DFT results

DFT (PBEsol) run on Sn2CuAuPd4 (space group Amm2) finished: volume = 15.8 Å³/atom
vdW-DF-cx run on InBa (space group Pm-3m) finished: volume = 37.2 Å³/atom
rigid-ion Morse (force field) run on orthorhombic perovskite barium titanium oxide, +3% uniaxial deformation along [010] (remark: doubtful; without LO-TO splitting) finished: highest zone-center phonon = 644 cm-1 [experiment: unstrained BaTiO3 (Amm2): highest zone-centre phonon 532 cm⁻¹ (Raman scattering)]
WC run on Cu6Pt (space group R-3m), (0001) plane strained biaxially by -2% finished: calculated band gap = 0.00 eV
DFT (PBEsol) run on pyrochlore Mn2Y2O7, (110) plane strained biaxially by -1% finished: magnetic moment = 0.55 μB/atom [experiment: unstrained Mn2Y2O7 (Fd-3m): saturation moment per atom 0.4818 μB (powder, 5 K, magnetization versus field)]
DFT (r2SCAN) run on cubic strontium tin oxide finished: lattice constant a = 4.067 Å, density = 6.278 g/cm³, mean distance to the nearest neighbour = 2.202 Å, shortest distance from Sr to its first shell of neighbours = 2.876 Å, longest distance from Sr to its first shell of neighbours = 2.876 Å [experiment: SrSnO3 (orthorhombic, Pnma): density 6.56 g/cm³ (powder, X-ray density)]
HSE06@PBE run on potassium magnesium trifluoride fluoroperovskite finished: calculated band gap = 9.15 eV
DFT (PBE) run on Ni2Er4C5 (space group Pmm2) finished: formation energy = -0.40 eV/atom
DFT (r2SCAN) run on tungstic oxide (space group Pm-3m), -1% uniaxial deformation along [110] finished: calculated smallest direct gap = 1.601 eV [experiment: unstrained WO3 (P21/c): smallest direct gap 3.5 eV (direct optical gap, photoelectrochemical)]
PBEsol+D3 run on H2TeO3 (space group P1), at a pressure of 5 GPa finished: calculated band gap = 2.92 eV
rev-vdW-DF2 run on ZnNiO2 (space group R-3m) finished: density = 5.599 g/cm³, mean distance to the nearest neighbour = 1.924 Å, lattice constant a = 3.333 Å, lattice constant c = 28.87 Å, mean distance from the Ni site to its 4 nearest neighbours = 1.970 Å
hybrid DFT (HSE06) run on spinel magnesium thioaluminate, (001) plane strained biaxially by -0.5% finished: calculated smallest direct gap = 3.514 eV [experiment: MgAl2S4 (Pnma): optical gap 4.33 eV (at 13 K, by optical absorption, on a single crystal)]
MACE-MPA-0 (machine-learned potential) run on ZrHfSnPbO6 (space group F-43m) (remark: without LO-TO splitting) finished: highest zone-center phonon = 811 cm-1
DFT (PBEsol) run on PtK2C2 (space group P-3m1) (remark: doubtful) finished: hole mass (harmonic mean over directions) = 0.490 m_e
PET-OMat-S (machine-learned potential) run on Al2In5P5Sb2 (space group R3m) finished: formation energy = -0.22 eV/atom
r2SCAN+rVV10 run on ZrHf2S2Se4, nanosheet, uniaxial ΔL/L_0 = +1.5% along the in-plane direction orthogonal to a shortest lattice vector finished: hole mass (harmonic mean over directions) = 0.227 m_e